{"formula": "Sb2S2Te", "sg": "I4/mmm", "xc": "PBE", "density [g/cm³]": 5.576, "mean distance to the nearest neighbour [Å]": 2.871, "lattice constant a [Å]": 4.524, "lattice constant c [Å]": 12.67, "mean distance from the Sb site to its 5 nearest neighbours [Å]": 2.836}
{"formula": "GeSi₄Sn₃", "sg": "#35", "case": "+1.6% biaxial strain in the (001) plane", "xc": "r2SCAN", "volume [Å³ per atom]": 26.0}
{"formula": "KPZn", "sg": "#194", "case": "+1% biaxial strain in the (0001) plane", "xc": "r2SCAN", "remark": "without LO-TO splitting", "highest zone-center phonon frequency [cm⁻¹]": 313}
{"formula": "Cu₂GaInTe₄", "sg": "#82", "xc": "SevenNet-l3i5 (machine-learned potential)", "volume [Å³ per atom]": 29.7}
{"formula": "GeHfO₃", "sg": "#38", "xc": "PBE", "remark": "doubtful", "formation energy [eV per atom]": -2.43}
{"formula": "BiSbSe3", "case": "sheet, +0.75% biaxial strain in its plane", "xc": "PBEsol", "remark": "without LO-TO splitting", "highest zone-center phonon frequency [cm⁻¹]": 197}
{"formula": "GeHfNi", "sg": "#216", "case": "-1% biaxial strain in the (001) plane", "xc": "PBE", "energy relative to the unstrained cell [meV/atom]": 3.029, "mean in-plane stress, positive in tension [GPa]": -2.811}
{"formula": "Mg₃MnO₆Zn₂", "sg": "#156", "case": "P3m1 order with 12% unlike pairs", "xc": "r2SCAN", "formation energy [eV per atom]": -2.27}
{"formula": "CrLiRu₂", "sg": "#225", "case": "+1% biaxial strain in the (001) plane", "xc": "PBE", "remark": "without LO-TO splitting", "highest zone-center phonon frequency [cm⁻¹]": 497}
{"formula": "N₅Ti₃V₂", "sg": "#166", "case": "+3% uniaxial strain along [0001], other dimensions held", "xc": "PBEsol", "uniaxial stress, positive in tension [GPa]": 15.05}
{"formula": "MoSeTe", "sg": "#156", "case": "+4.5% shear strain between [11-20] and [0001]", "xc": "LDA", "energy relative to the unstrained cell [meV/atom]": 2.474, "shear stress [GPa]": 0.672}
{"formula": "SiC", "sg": "Cm", "xc": "PBE", "lattice constant a [Å]": 17.11, "lattice constant b [Å]": 2.965, "lattice constant c [Å]": 4.357, "density [g/cm³]": 3.106, "mean distance to the nearest neighbour [Å]": 1.828, "β of the conventional cell [°]": 104.1, "experimental value": "SiC (phase not stated): density = 3.2 g/cm³ (fibre)"}
{"formula": "cubic BaTiO3", "sg": "Pm-3m", "case": "+1.5% uniaxial strain along [001]", "xc": "PBEsol", "energy relative to the unstrained cell [meV/atom]": 2.062, "uniaxial stress, positive in tension [GPa]": 3.673}
{"formula": "Al₁₀MoW", "sg": "#149", "case": "+0.75% uniaxial strain along [1-100]", "xc": "LDA", "volume [Å³ per atom]": 15.0}
{"formula": "CaO₆SnTi₂", "sg": "#225", "xc": "PBEsol", "shear modulus (Hill average) [GPa]": 100.6, "Young's modulus (Hill average) [GPa]": 256.5, "elastic constant C11 [GPa]": 339.9, "elastic constant C12 [GPa]": 115.7, "elastic constant C44 [GPa]": 93.53}
{"formula": "Cr3Si-type Nb₃Pt", "case": "+2% uniaxial strain along [110], other dimensions held", "xc": "PBE", "density of states within about 0.2 eV of the Fermi level [states/eV per atom]": 1.238}
{"formula": "ilmenite-type O₃SiZn", "sg": "#148", "xc": "AM05", "calculated smallest direct gap [eV]": 4.169}
{"formula": "In₈O₈STe₃", "sg": "#123", "xc": "MACE-MPA-0 (machine-learned potential)", "remark": "without LO-TO splitting", "highest zone-center phonon frequency [cm⁻¹]": 543}
{"formula": "Al₂As₃Ga", "sg": "#119", "xc": "PBEsol+D3", "remark": "without LO-TO splitting", "highest zone-center phonon frequency [cm⁻¹]": 391}
{"formula": "Cd₂MgO₆Zn₃", "sg": "#156", "case": "-1% biaxial strain in the (0001) plane", "xc": "PBE+D3(BJ)", "remark": "doubtful: the gap is so narrow that the bands may be inverted", "hole mass (harmonic mean over directions) [m_e]": 0.455}
{"formula": "Sc2InN3", "sg": "P-3m1", "case": "+1% biaxial strain in the (10-10) plane", "xc": "PBEsol", "hole mass (harmonic mean over directions) [m_e]": 0.419, "energy relative to the unstrained cell [meV/atom]": 3.031, "mean in-plane stress, positive in tension [GPa]": 4.139}
{"formula": "B₂Hf₂Ir₃Pt₃", "sg": "#99", "xc": "MACE-MPA-0 (machine-learned potential)", "lowest optical phonon at the zone centre (negative if imaginary) [cm⁻¹]": -57.35}
{"formula": "EuO", "sg": "#225", "xc": "PBE", "remark": "doubtful", "density of states within about 0.2 eV of the Fermi level [states/eV per atom]": 0.722, "spin polarisation near the Fermi level [%]": 83.64}
{"formula": "Hg₂STe", "sg": "#115", "case": "+0.5% uniaxial strain along [001]", "xc": "PBEsol0", "calculated smallest direct gap [eV]": 0.573}
{"formula": "4H-ZnS", "sg": "P63mc", "xc": "PBE", "mean electron effective mass [electron masses]": 0.17, "experimental value": "ZnS (F-43m): electron mass = 0.2 m_e (infrared cyclotron resonance in pulsed fields)"}
{"formula": "ScVSn2", "sg": "Pmn21", "case": "spins ferromagnetic", "xc": "r2SCAN", "density of states within about 0.2 eV of the Fermi level [states/eV per atom]": 0.409, "spin polarisation near the Fermi level [%]": -35.58, "largest spin moment on one atom [μB]": 1.796}
{"formula": "BiNbO₆Sr₂", "sg": "#87", "xc": "r2SCAN", "formation energy [eV per atom]": -2.71}
{"formula": "F₆PRb", "sg": "#148", "xc": "PBEsol", "remark": "doubtful: two programs disagree under PBEsol", "hole mass (harmonic mean over directions) [m_e]": 6.118}
{"formula": "LiO₆RbTa₂", "sg": "#25", "xc": "SCAN", "calculated band gap [eV]": 2.59}
{"formula": "CrMoO₆", "sg": "#85", "xc": "PET-MAD-S 1.6 (machine-learned potential)", "volume [Å³ per atom]": 13.3}
{"formula": "face-centered cubic Co", "xc": "r2SCAN", "net magnetic moment [μB per atom]": 1.86, "experimental value": "saturation moment per atom = 1.75 μB (fcc, 0 K)"}
{"formula": "ScInN2", "sg": "C2/m", "xc": "PBEsol", "calculated band gap [eV]": 1.23}